DFT results

1. InBN2 (R3m): LDA (VWN) theoretical band gap 0.9 eV
2. Ag4SF2 (I4/mmm): LDA theoretical band gap 0.9 eV
3. Zr2SnSSe5 (P3m1): r²SCAN50 theoretical band gap 3.1 eV
4. C16H8F6O6S2 (P-1), P = 0.5 GPa: HSE06+D3 theoretical band gap 2.7 eV
5. WSBr4 (P-1), P = 2 GPa: GLLB-SC theoretical band gap 2.1 eV
6. ordered Ga0.2Al0.8N (I4/m), -4.5% strain along [100], no Poisson relaxation: PBEsol theoretical band gap 3.4 eV
7. LaNiO3 (Pm-3m): r²SCAN+rVV10 theoretical band gap 0.0 eV [lab value: LaNiO3 (R-3c): band gap = 0 eV (a metal, no gap)]
8. KBrI6 (R-3m): DD-RSH-CAM theoretical band gap 2.3 eV